Calculated properties

According to HSE12, PtS$_6$V$_2$ in C2/m (uniaxial strain ∥ [010]: +2%) has a density of electronic states g(E) within roughly 0.2 eV on either side of the Fermi level of 0.116 states/eV per atom.

At the LDA level, TaWSSe3 in P-3m1 shows a density of electronic states g(E) within roughly 0.4 eV on either side of the Fermi level of 0.350 states/eV per atom.

According to PBEsol+DMFT, L21 Co$_2$MnSi has a largest lasting magnetic moment of any d shell in the paramagnetic regime of 3.304 Bohr magnetons and a largest equal-time local magnetic moment of any d shell of 3.503 Bohr magnetons.

According to PET-MAD-S 1.6 (machine-learned potential), CoNi$_3$Sn$_2$Y$_4$ in Cm (biaxially strained by -0.5% in the (010) plane) has an average volume per atom of 20.2 Å³/atom.

At the SevenNet-l3i5 (machine-learned potential) level, Nb5Ir7 in Pmm2 (at 8 GPa) shows an average volume per atom of 15.5 Å³/atom.

At the PBEsol level, Rh$_6$W$_7$ in R-3m shows a density of electronic states g(E) within roughly 0.4 eV on either side of the Fermi level of 0.734 states/eV per atom.

In experiments on Mg2N3P (Cmc21), a = 9.759, b = 5.635, c = 4.743 Å (diffraction, on the paper's own axes). According to HSE06, Mg$_2$N$_3$P in Cmc2$_1$ (uniaxial strain ∥ [010]: -1.2%) has a unit-cell edge length a of 9.727 Å, a unit-cell parameter b of 5.574 Å, a c lattice constant of 4.718 Å, a density of 3.158 g cm⁻³, a mean NN distance of 1.771 Å and a shortest P–neighbor distance in the first coordination shell of 1.609 Å.

At the LDA level, BiY in Pm-3m shows an average volume per atom of 27.1 Å³/atom.

According to r2SCAN, Ag$_6$O$_6$Se in R-3 (biaxially strained by -1% in the (11-20) plane) has an average volume per atom of 13.6 Å³/atom.

At the PBEsol level, Ba$_2$CuIrZn$_4$ in Amm2 shows a heat of formation of -0.19 eV atom⁻¹.

As measured, AlFe (Pm-3m) has an ordered moment of 0 μB (for Fe). At the HISS level, AlFe in Pm-3m (remark: doubtful: the cells may be in different spin or electronic states, so their differences needn't come from the stated change) shows a density of electronic states g(E) within roughly 0.2 eV on either side of the Fermi level of 0.430 states/eV per atom, a spin polarization near the Fermi level of -29.45 % and a largest on-site spin moment of 1.849 Bohr magnetons.

At the r2SCAN level, HfFeSi in P4/nmm shows a c$_{33}$ of 274.8 GPa, a c$_{44}$ of 74.75 GPa, a Poisson's ratio from the Hill-averaged bulk and shear moduli of 0.260, a polycrystalline P-wave velocity of 5.353 km/s, a polycrystalline transverse sound velocity of 3.047 km/s and a Debye temperature from elastic constants of 410.0 K.

At the r2SCAN level, Co$_4$NNi$_4$ in I4/mmm (uniaxial strain ∥ [001]: +2.4%) shows a density of electronic states g(E) within roughly 0.2 eV on either side of the Fermi level of 0.865 states/eV per atom, a spin polarization near the Fermi level of -74.34 % and a largest on-site spin moment of 1.728 Bohr magnetons.

According to r2SCAN, ordered Cd$_{0.6}$Hg$_{0.4}$S in Imm2 (biaxially strained by -0.75% in the (001) plane) has an average volume per atom of 25.6 Å³/atom.

At the SevenNet-0 (machine-learned potential) level, O$_7$Pb$_2$Sr$_3$ in Cmcm shows a Γ-point frequency of the computational cell's topmost phonon branch of 577.9 cm⁻¹.

According to HSE06, Ca$_6$LiN$_3$Na$_2$Te$_3$ in C2/m (same cell size and shape as Na$_2$LiCa$_6$N$_3$Se$_3$) has a calculated VBM–CBM gap of 1.04 eV.

At the MACE-MPA-0 (machine-learned potential) level, Co$_2$LaZn$_2$ in I4/mmm shows an average volume per atom of 17.4 Å³/atom.

According to SevenNet-l3i5+D3(BJ) (machine-learned potential), Al2TeS4 in C2/m (remark: doubtful: it relaxed to a cell whose proportions differ from the given one's by over 8%) has an average volume per atom of 22.3 Å³/atom.

At the r²SCAN-L level, N$_4$NbTi$_4$ in I4/m shows an average volume per atom of 10.7 Å³/atom.

According to r²SCAN+D3(BJ), ordered Hf$_{0.5}$Ti$_{0.5}$Te$_2$ in C2/m has a heat of formation of -0.90 eV atom⁻¹.

At the PBEsol level, Ag$_5$LaSe$_4$ in C2/m (biaxially strained by -1.6% in the (100) plane) shows a calculated VBM–CBM gap of 0.00 eV.

According to TM, PbO2 in I41/amd has a density of electronic states g(E) within roughly 0.2 eV on either side of the Fermi level of 0.496 states/eV per atom.

According to r2SCAN, ordered In$_{0.5}$Al$_{0.5}$Te in R-3m has a Debye temperature from elastic constants of 195.0 K.

According to HSEsol+SOC, TiNbSb in P4/nmm has a density of electronic states g(E) within roughly 0.2 eV on either side of the Fermi level of 0.340 states/eV per atom and an energy relative to the I4mm phase of 20.26 meV per atom.

At the SevenNet-l3i5 (machine-learned potential) level, CuIr$_3$Ni$_3$ in Cm shows a bulk elastic modulus of 257 GPa.

At the DD-r²SCANH level, C$_2$H$_{12}$N$_{12}$O$_4$ in C2/c (under an applied pressure of 1 GPa) shows a calculated E$_g$ (direct) of 4.922 eV.

According to PBEsol, Cr$_3$Ge$_2$Mo$_3$ in R32 has an average volume per atom of 13.3 Å³/atom.

According to HSE06, Co3Cu5 in Pmm2 has a heat of formation of 0.01 eV atom⁻¹.

According to OFR2, TaNbAl6 in Cmmm (remark: doubtful: it includes the strain energy of another functional's geometry) has a heat of formation of -0.40 eV atom⁻¹.

At the MACE-MPA-0 (machine-learned potential) level, Pb$_7$Pt$_3$ in Im-3m (remark: without LO-TO splitting) shows a highest phonon wavenumber at q = 0 (without LO–TO splitting) of 121 cm⁻¹.

At the r2SCAN level, GeSn8C in R3m (at 1 GPa) shows an average volume per atom of 29.6 Å³/atom.

At the optB86b-vdW level, CuNi in Pm-3m shows a magnetization M of 0.11 μB per atom.